Ba2YGaTe5 [Cmc21, #36]; r2SCAN+rVV10; theoretical energy gap: 0.68 eV; vs experiment: band gap 1.08 eV (powder, diffuse reflectance)
ScVO4 [P2/c]; DFT-r2SCAN; rigidity modulus: 44 GPa; tensile modulus: 121 GPa
LiCa7Pt24O48 [Cmmm, #65]; DFT-r2SCAN; formation energy: -1.20 eV per atom
Tl2CdBr8 [C2/m, #12]; r2SCAN+rVV10; cell volume per atom: 31.4 A^3/atom
SrZn15Si16As16P16 [C2]; r2SCANh; formation energy: -0.35 eV per atom
Tl2ZnSnTe4 [I-42m], (100) surface; r2SCAN+rVV10; surface energy σ: 0.32 J/m²
Ca3PbS4(0001) surface [R-3m, #166]; HSE06, as a correction to r2SCAN+rVV10; HSE06 ionisation potential (IP) for the lowest-energy facet: 4.41 eV; electron affinity (EA) from the HSE06 hybrid functional: 1.41 eV
Ir2Hg2B [Cmcm, #63]; DFT-r2SCAN; theoretical energy gap: 0.00 eV